Sc3BiAs (Pnma, #62) by r2SCAN meta-GGA (remark: the magnetic order is undecided) -> largest atomic moment 0.16 μB, magnetisation 0.07 T, size of the spin polarisation at Fermi level 21 %, lead of parallel spins over the best other order 1 meV per magnetic atom
FeAl3Sb4 (P-4m2, #115) by r2SCAN meta-GGA -> largest atomic moment 3.38 μB, magnetisation 0.00 T, lead of parallel spins over the best other order -314 meV per magnetic atom
Ni6Cr2O9 (P-31m, #162) by HSE06 hybrid DFT -> largest atomic moment 2.52 μB, magnetisation 0.00 T, lead of parallel spins over the best other order -41 meV per magnetic atom
FeNiPt (Cmmm, #65) by r2SCAN meta-GGA -> largest atomic moment 3.32 μB, magnetisation 1.35 T, size of the spin polarisation at Fermi level 68 %, lead of parallel spins over the best other order 64 meV per magnetic atom
Ba3(O2)4 (Cmmm, #65) by r2SCAN+rVV10 -> largest atomic moment 0.54 μB, magnetisation 0.00 T, lead of parallel spins over the best other order -8 meV per magnetic atom
IrMo2O6 (P42/mnm, #136) by r2SCAN meta-GGA -> largest atomic moment 0.29 μB, magnetisation 0.12 T, size of the spin polarisation at Fermi level 96 %, lead of parallel spins over the best other order 6 meV per magnetic atom
SrNiO3 (C2/m, #12) by r2SCAN+U (remark: the magnetic order is undecided) -> largest atomic moment 0.80 μB, magnetisation 0.00 T, lead of parallel spins over the best other order 0.0 meV per magnetic atom
MoIrPt2 (I4/mmm, #139) by r2SCAN meta-GGA (remark: the magnetic order is undecided) -> largest atomic moment 0.36 μB, magnetisation 0.08 T, size of the spin polarisation at Fermi level 3 %, lead of parallel spins over the best other order 4 meV per magnetic atom
TlCrS2 (R-3m, #166) by r2SCAN+rVV10 (remark: the magnetic order is undecided) -> largest atomic moment 2.82 μB, magnetisation 0.43 T, lead of parallel spins over the best other order 2 meV per magnetic atom; vs experimental value: TlCrS2 (phase not stated): saturation moment per atom = 0.497 μB (powder, 3 K)
VNiSi (Pnma, #62) by r2SCAN meta-GGA -> largest atomic moment 1.33 μB, magnetisation 0.00 T, size of the spin polarisation at Fermi level 0.00 %, lead of parallel spins over the best other order -40 meV per magnetic atom
Cd2Cr3IrS8 (C2/m, #12) by r2SCAN meta-GGA -> largest atomic moment 2.79 μB, magnetisation 0.00 T, lead of parallel spins over the best other order -7 meV per magnetic atom
monoclinic WO2 by r2SCAN+U (remark: the magnetic order is undecided) -> largest atomic moment 0.70 μB, magnetisation 0.00 T
Sc3CoC4 (Immm) by r2SCAN meta-GGA -> largest atomic moment 0.59 μB, magnetisation 0.00 T, size of the spin polarisation at Fermi level 0.00 %, lead of parallel spins over the best other order -6 meV per magnetic atom
Bi12CdO20 (I23, #197) by r2SCAN meta-GGA -> largest atomic moment 0.06 μB, magnetisation 0.02 T, size of the spin polarisation at Fermi level 32 %
SnV2O4 (P1) by r2SCAN meta-GGA -> largest atomic moment 1.50 μB, magnetisation 0.00 T, lead of parallel spins over the best other order -34 meV per magnetic atom
SrFeO3 (R3m) by r2SCAN+U (remark: the magnetic order is undecided) -> largest atomic moment 3.72 μB, magnetisation 0.00 T, lead of parallel spins over the best other order -28 meV per magnetic atom; vs experimental value: SrFeO3 (Pm-3m): saturation moment per atom = 0.7 μB (in a saturating field, 4 K, pulsed-field magnetization along [111]); SrFeO3 (perovskite, Pm-3m): ordered moment = 2.7 μB (for Fe, 77 K, helical spin structure)
FeV3N4 (P63/mmc, #194) by r2SCAN meta-GGA (remark: the magnetic order is undecided) -> largest atomic moment 2.59 μB, magnetisation 0.46 T, size of the spin polarisation at Fermi level 25 %, lead of parallel spins over the best other order 2 meV per magnetic atom
Ti17Ru31Ge16 (I-43m, #217) by r2SCAN meta-GGA -> largest atomic moment 1.16 μB, magnetisation 0.00 T, size of the spin polarisation at Fermi level 0.00 %, lead of parallel spins over the best other order -14 meV per magnetic atom
LaMo6Se8 (R-3) by r2SCAN meta-GGA (remark: the magnetic order is undecided) -> largest atomic moment 0.06 μB, magnetisation 0.02 T, size of the spin polarisation at Fermi level 14 %
Co5Ga4Ge (P212121, #19) by r2SCAN meta-GGA -> largest atomic moment 1.16 μB, magnetisation 0.40 T, size of the spin polarisation at Fermi level 52 %, lead of parallel spins over the best other order 27 meV per magnetic atom
Cu15Al16RhTe16S16 (P1, #1) by B3LYP (remark: the magnetic order is undecided) -> largest atomic moment 1.28 μB, magnetisation 0.02 T
CsTa3O6 (P63/mcm, #193) by r2SCAN meta-GGA -> largest atomic moment 0.18 μB, magnetisation 0.00 T, lead of parallel spins over the best other order -74 meV per magnetic atom
PdCr2O6 (P42/mnm, #136) by r2SCAN meta-GGA -> largest atomic moment 1.66 μB, magnetisation 0.00 T, size of the spin polarisation at Fermi level 0.00 %, lead of parallel spins over the best other order -6.4 meV per magnetic atom
V3Pt4 (I4/mmm) by r2SCAN meta-GGA -> largest atomic moment 1.08 μB, magnetisation 0.00 T, size of the spin polarisation at Fermi level 0.00 %, lead of parallel spins over the best other order -41 meV per magnetic atom